Q: What does r²SCAN+rVV10, Reuss's bound, as under hydrostatic pressure give for A-La2O3?
A: The bulk elastic modulus is 119 GPa.
In experiments on it, the bulk modulus is 102 GPa (powder, high-pressure X-ray diffraction).

Task: estimate the B3LYP, Reuss's bound, as under hydrostatic pressure result for body-centered orthorhombic BeH2.
Answer: bulk elastic modulus 20 GPa